[DFT-PBE] Ti2CoCuSn2 (P3m1) (remark: doubtful: so small a gap may close between the k-points): calculated VBM–CBM gap = 0.02 eV
[GFN1-xTB (tight binding)] zinc-blende BP, uniaxially strained by -3% along [110]: calculated VBM–CBM gap = 1.78 eV [experiment: unstrained BP (F-43m): band gap = 2.0 eV (298 K)]
[DFT-PBEsol] CuBiNF (P3m1): ΔE_f = -0.21 eV/atom
[PBE+D3(BJ)] InGa3Se2S2 (P3m1), +3.6% equibiaxial strain in (0001), other strain components zero: strain energy E_s = 19.90 meV atom⁻¹, average of the two in-plane principal stresses (tension taken as positive) = 3.511 GPa
[revPBE] C, sheet, -2% uniaxial strain in its plane, at right angles to a shortest lattice vector (remark: doubtful: the k-mesh, or the interpolation on it, may be too coarse): strain energy E_s = 11.65 meV atom⁻¹, σ_2D (uniaxial, tensile positive) = -6.800 N/m
[DFT (r2SCAN)] LiCr3Mn2O8 (R-3m): calculated E_CBM − E_VBM over the mesh k-points only (may exceed the true E_g, taken as 0 if below 0.1 eV) = 0.00 eV
[PET-OMat-S (machine-learned potential)] CoCu2Al2 (R3m), +2% biaxial strain parallel to (0001): atomic volume = 13.4 Å^3/atom
[PBE+D3(BJ)] PtReS2Se2 (P3m1): ΔE_f = -0.06 eV/atom
[DFT-PBEsol] HfVN2 (P4/mmm): crystal density = 10.56 g/cm3, average nearest-neighbor distance ⟨d_NN⟩ = 2.163 Å, unit-cell parameter a = 3.059 Å, c-axis length = 4.325 Å, average nearest-neighbor distance at the 6-coordinate Hf site = 2.163 Å
[DFT (r2SCAN)] WMoO6, sheet, isotropic in-plane strain of +2.4% (remark: doubtful): E_vac − E_CBM = 6.63 eV
[WC] 2H-SiC: atomic volume = 10.4 Å^3/atom [experiment: volume = 10.34 Å³/atom (diffraction)]
[rSCAN] GaN, sheet: mean in-plane stiffness (2D Young's modulus) = 115.4 N/m